Calculated properties

The point defect Mo_Fe in FeLiP (P4/nmm) (sublattice concentration 1/8) was studied in PBEsol, where its cell parameter a equals 3.671 Å, its unit cell dimension c equals 5.981 Å, its average distance from the impurity site to the 4 nearest atoms equals 2.357 Å and its relative change in volume per atom equals 2.567 %.
magnesium metasilicate ilmenite was studied in PBE, where its cell parameter a equals 4.784 Å, its unit cell dimension c equals 13.73 Å, its density ρ equals 3.675 g cm⁻³, its average nearest-neighbor distance equals 1.830 Å and its min. internuclear distance equals 1.785 Å. In the lab, it shows a = 4.722, c = 13.56 Å (ilmenite, hexagonal setting, powder X-ray diffraction) and a density of 3.8 g/cm³ (akimotoite).
Mn substituting for Cu in AgCuS (Cmcm) (under +1.5% of biaxial strain in the (001) plane, 1 in 8) was studied in PBE, where its cell parameter a equals 4.033 Å, its unit-cell parameter b equals 6.940 Å, its unit cell dimension c equals 8.548 Å, its average distance from the impurity site to the 3 nearest atoms equals 2.368 Å and its relative change in volume per atom equals 2.323 %.
Within PBE, the point defect Se_As (next to 4 In) in Ga3In3P4As2 (P3m1) (sublattice concentration 1/6) is found to have a cell parameter a of 4.101 Å, a unit cell dimension c of 20.40 Å, an average distance from the impurity site to the 4 nearest atoms of 2.723 Å and a relative change in volume per atom of 0.722 %.
Within r2SCAN, ZnHg2Te3 (Imm2) is found to have a cell parameter a of 4.529 Å, a unit-cell parameter b of 13.59 Å and a unit cell dimension c of 6.435 Å.
nickel nitride (P6322) was studied in PBE, where its cell parameter a equals 4.614 Å and its unit cell dimension c equals 4.301 Å. When it is measured, a = 4.63, c = 4.31 Å.
Within PBEsol, MnCo (R-3m) (remark: doubtful) is found to have a cell parameter a of 2.422 Å, a unit cell dimension c of 12.00 Å, a density ρ of 9.304 g cm⁻³, an average nearest-neighbor distance of 2.422 Å and a min. internuclear distance of 2.422 Å.
Within PBE, the point defect Ca_Zr in zirconium (Cmcm) (biaxial ε∥ = -1.5% on (10-10), 6.25% Ca) is found to have a cell parameter a of 3.174 Å, a unit-cell parameter b of 5.742 Å, a unit cell dimension c of 5.096 Å, an average distance from the impurity site to the 12 nearest atoms of 3.249 Å and a relative change in volume per atom of 0.955 %.